Computed values

DFT (r2SCAN) gives calcium thiosilicate [Fddd, #70] a mean atomic volume of 24.2 Å^3/atom.
DFT-PBEsol gives Co2Hf3Si4 [C2/m] a mean atomic volume of 14.7 Å^3/atom.
hybrid DFT (HSE06) predicts that SrAgBiSe₃ [P2₁/m, #11] has a mean atomic volume of 27.6 Å^3/atom.
DFT-PBEsol predicts that Sc2Ni6Si [C2/m] has a mean atomic volume of 12.7 Å^3/atom.
DFT (r2SCAN) gives Sc₈RuPtPd₄Zn₂ [C2/m, #12] a mean atomic volume of 17.8 Å^3/atom.
hybrid DFT (HSE06) predicts that K₂YO₆I [Fm-3m, #225] has a mean atomic volume of 13.9 Å^3/atom.
DFT-PBEsol predicts that AgCu2AsSe3S [Cm] has a mean atomic volume of 21.5 Å^3/atom.
hybrid DFT (HSE06) gives W₂Mo₂Ru₁₀AgIr [Imm2, #44] a mean atomic volume of 14.0 Å^3/atom.
DFT-PBEsol gives Ir₅CoAl₄ [P4/mmm, #123] a mean atomic volume of 13.2 Å^3/atom.
In experiments on RbCr5S8 (C2/m), the volume is 18.40 Å³/atom (diffraction). SevenNet-l3i5 (machine-learned potential) predicts that RbCr5S8 [C2/m] has a mean atomic volume of 19.2 Å^3/atom.
DFT (r2SCAN) predicts that La₄Co₂SiGe₃ [Cm, #8] has a mean atomic volume of 23.0 Å^3/atom.
DFT (r2SCAN) gives In₂Al₃P₃As₂ [Cm, #8] a mean atomic volume of 23.4 Å^3/atom.